Within r2SCAN, KReBr6 [R-3] (-2% biaxial strain in the (0001) plane) is found to have a lattice constant a of 6.846 Å, a lattice constant c of 19.26 Å, a density of 4.491 g/cm³, a mean distance to the nearest neighbour of 2.585 Å, a shortest distance from Br to its first shell of neighbours of 2.481 Å and a longest distance from Br to its first shell of neighbours of 2.481 Å. Sn3PtS7Te [R3m] (+3% uniaxial strain along [0001], other dimensions held) was studied in SCAN, where its mean electron mass equals 0.58 m_e. Mo5SSe4Te5 [P3m1] was studied in rev-vdW-DF2, where its volume equals 22 Å³/atom. Within PBEsol, Pt7Cu [Fm-3m] (+2% uniaxial strain along [111]) is found to have a density of states within about 0.2 eV of the Fermi level of 1.233 states/eV per atom, an energy relative to the unstrained cell of 4.952 meV/atom and a uniaxial stress, positive in tension of 5.427 GPa. BiV2F9 [P321] was studied in optB88-vdW, where its computed band gap equals 0.0 eV. Within HSE06, BaSrMg2In6 [C222] (-1.5% biaxial strain in the (001) plane) is found to have a volume of 28 Å³/atom. Within r2SCAN, Hf4TiMo [Amm2] is found to have a density of 11.69 g/cm³, a mean distance to the nearest neighbour of 2.851 Å, a lattice constant a of 3.336 Å, a lattice constant b of 4.848 Å, a lattice constant c of 15.07 Å and a mean distance from the Mo site to its 8 nearest neighbours of 2.831 Å. La5Sb3 [P6_3/mcm] was studied in PBEsol, where its energy of formation equals -1.0 eV/atom. Measurements on it find a formation enthalpy of -853.7 kJ/mol (300 K, direct-reaction isoperibol calorimetry). γ-iron disilicide was studied in PBEsol+DMFT, where its largest lasting moment of a d shell in the paramagnet equals 0.295 μB, its largest instantaneous moment of a d shell equals 1.601 μB and its mass enhancement of the quasiparticles equals 1.338. Within PET-OMat-S (machine-learned potential), Ti2Au2AlGa [P-4m2] (remark: without LO-TO splitting) is found to have a top optical phonon of 303 cm-1. In3Al2P2As3 [Imm2] was studied in PET-MAD-S 1.6+D3(BJ) (machine-learned potential), where its energy of formation equals -0.5 eV/atom. Within PET-OMat-S (machine-learned potential), Nb5MoSn2 [P-4m2] (-3% biaxial strain in the (001) plane, other dimensions held) is found to have an energy relative to the unstrained cell of 42.21 meV/atom and a mean in-plane stress, positive in tension of -13.54 GPa. Within vdW-DF2, C [C2/m] (-0.5% uniaxial strain along [100]) is found to have a mean electron mass of 0.47 m_e. In the lab, unstrained C (diamond, Fd-3m) shows an electron mass of 0.386 m_e (single crystal, conductivity, time-resolved cyclotron resonance). Mg4Mo2N [I4/mmm] was studied in PBEsol, where its volume equals 17 Å³/atom. Within PBEsol, Ru4PdGa5 [P4/mmm] is found to have a bulk modulus of 211 GPa. In2GaAlSb4 [Amm2] (+1% biaxial strain in the (001) plane) was studied in PBEsol, where its lowest optical phonon at the zone centre (negative if imaginary) equals 33.49 cm⁻¹. Within Stillinger-Weber (force field), Hg4Zn2SeTe5 [Cm] is found to have a bulk modulus of 48 GPa. SnPtS2Te2 [P2/m] (+1.2% biaxial strain in the (001) plane) was studied in rev-vdW-DF2, where its density of states within about 0.2 eV of the Fermi level equals 0.212 states/eV per atom, its energy relative to the unstrained cell equals 1.436 meV/atom and its mean in-plane stress, positive in tension equals 0.848 GPa. In2Ga2BAs5 [R3m] (-4.5% biaxial strain in the (0001) plane, other dimensions held) was studied in r2SCAN, where its computed band gap equals 0.0 eV. Within MACE-MPA-0+D3(BJ) (machine-learned potential), ScPb2TaO6 [I4/m] is found to have an energy relative to the Fm-3m structure of -15.70 meV/atom. Within rMS-RPBEl, Ti2Cu2WRu3 [P4mm] is found to have a volume of 14 Å³/atom. SrCaAu2Al2 [P-3m1] was studied in LDA, where its density of states within about 0.2 eV of the Fermi level equals 0.622 states/eV per atom. Within HISS, Sc2Co4SnGe [P4/nmm] is found to have a computed band gap of 0.0 eV. Mg2PbZnTe4 [Pm] (+0.5% uniaxial strain along [100]) was studied in PET-MAD-S 1.6 (machine-learned potential), where its energy relative to the unstrained cell equals 0.079 meV/atom and its uniaxial stress, positive in tension equals 0.154 GPa. Within PET-OMat-S (machine-learned potential), Ta4Ni [I4/m] (remark: without LO-TO splitting) is found to have a top optical phonon of 184 cm-1. In2WO6 [I-42m] was studied in r2SCAN, where its energy of formation equals -2.0 eV/atom. Hg3ZnSe2Te2 [R3m] was studied in Stillinger-Weber (force field), where its elastic constant C44 equals 16.87 GPa, its Poisson's ratio (Hill average) equals 0.345, its longitudinal speed of sound in a polycrystal equals 3.045 km/s, its transverse speed of sound in a polycrystal equals 1.480 km/s and its elastic Debye temperature equals 160.7 K. FeO4 [C2/c] (at 1.5 GPa) was studied in r2SCAN+D3(BJ), where its median energy of the optical transitions equals 2.100 eV. Within r2SCAN+SOC, SrCa3Cu4 [P3m1] (+2% uniaxial strain along [1-100]) is found to have a density of states within about 0.2 eV of the Fermi level of 0.519 states/eV per atom. Within r2SCAN, Ni4InSn2Sb [Pmm2] (on the lattice of Au4InSn2Sb) (remark: doubtful: a control may not isolate what it is meant to, or may not be quite as described) is found to have a density of states within about 0.2 eV of the Fermi level of 0.897 states/eV per atom. Within BEEF-vdW, FeGa2Al6 [P-62m] (spins up-up-down) is found to have a density of states within about 0.4 eV of the Fermi level of 0.341 states/eV per atom, a spin polarisation near the Fermi level of 0.83 %, a largest spin moment on one atom of 0.568 μB and an energy relative to the parallel start of -3.343 meV per Fe atom. MgPb5Se2Te4 [P3m1] was studied in PBEsol, where its lowest optical phonon at the zone centre (negative if imaginary) equals 15.95 cm⁻¹.